magnesium gallium germanide (MgGaGe) (R$\bar{3}$m)
functional: r2SCAN
quadrupole coupling size (Ga): 10.3 MHz
highest NQR line (Ga): 5.13 MHz
field gradient Vzz (Ge): -8.02 ×10²¹ V/m²
field gradient's asymmetry (Ge): 0.00
quadrupole coupling size (Ge): 38.0 MHz
highest NQR line (Ge): 6.33 MHz

C$_{16}$H$_{16}$O$_2$S (P$\bar{1}$)
functional: r²SCAN+rVV10
energy of formation: -0.16 eV per atom

Gd$_2$InSbO$_7$ (Imma)
functional: HSE06
calculated least direct gap: 3.95 eV
calculated band gap with spin-orbit coupling: 3.95 eV
expt.: Gd2InSbO7 (cubic pyrochlore, Fd-3m): band gap 2.9 eV (powder, UV-visible absorption)

intermetallic Sr$_3$Ni$_2$ (Cmmm)
functional: r2SCAN
states at the Fermi level: 0.57 per eV per atom

hafnium molybdenum oxide (Hf$_2$MoO$_6$) (P$\bar{1}$)
functional: r²SCAN+U
hole mass (at 19° from a): 1.3 m_e
hole mass (at 17° from the normal to the ab plane): 1.9 m_e
hole mass (at 12° from the normal to the ac plane): 6.4 m_e

Li2SrOsCl8 (P-1)
functional: r²SCAN+rVV10
volume: 23.9 Å³ per atom

cubic cesium cadmium chloride
functional: r²SCAN+rVV10
gap slope with pressure: 47.4 meV/GPa
calculated gap slope with log volume: -1.82 eV
calculated least direct gap slope with log volume: -4.61 eV
hydrostatic bulk modulus: 38.5 GPa

lithium silver tin fluoride (Li$_2$AgSnF$_8$) (Cmmm)
functional: r2SCAN
distance to the next valence band of its spin: 0.26 eV

intermetallic Ca$_2$Ag$_5$Ga$_2$ (P4/mmm)
functional: r2SCAN
field gradient Vzz (Ga): 1.76 ×10²¹ V/m²
field gradient's asymmetry (Ga): 0.00
quadrupole coupling size (Ga): 7.28 MHz
highest NQR line (Ga): 3.64 MHz

yttrium cobalt silicide (Y$_2$Co$_3$Si) (R$\bar{3}$m)
functional: r2SCAN
electrons per atom (filled shells, Y 4d): 2.4
band centre from the Fermi level (filled shells, Y 4d): -2.39 eV
electrons per atom (filled shells, Co 3d): 7.8
band centre from the Fermi level (filled shells, Co 3d): -2.07 eV
electrons per atom (filled shells, Si 3p): 3.1
band centre from the Fermi level (filled shells, Si 3p): -3.57 eV

Co$_3$P$_6$O$_{20}$ (C222$_1$)
functional: r²SCAN+U
volume: 14.0 Å³ per atom

CsGdZnS3 (Cmcm)
functional: r²SCAN+rVV10
mean electron mass: 1.40 electron masses

niobium carbide (Nb$_6$C$_5$) (P3$_1$12)
functional: r2SCAN
mean Bader charge (Nb): 1.56 e
mean Bader charge (C): -1.88 e

Ni3Zn2Si (Cmmm)
functional: HSE06
calculated band gap: 0.00 eV

silver copper nickel fluoride (AgCuNiF$_6$) (P$\bar{3}$1c)
functional: r²SCAN+U
nearest neighbours (Cu–F): 1.93 Å
nearest neighbours (Ni–F): 2.01 Å
nearest neighbours (Ag–F): 2.34 Å

intermetallic Mg$_2$HfSn (P4/mmm)
functional: r2SCAN
mean Bader basin volume (Mg): 7.0 Å³
mean Bader basin volume (Hf): 30.9 Å³
mean Bader basin volume (Sn): 38.6 Å³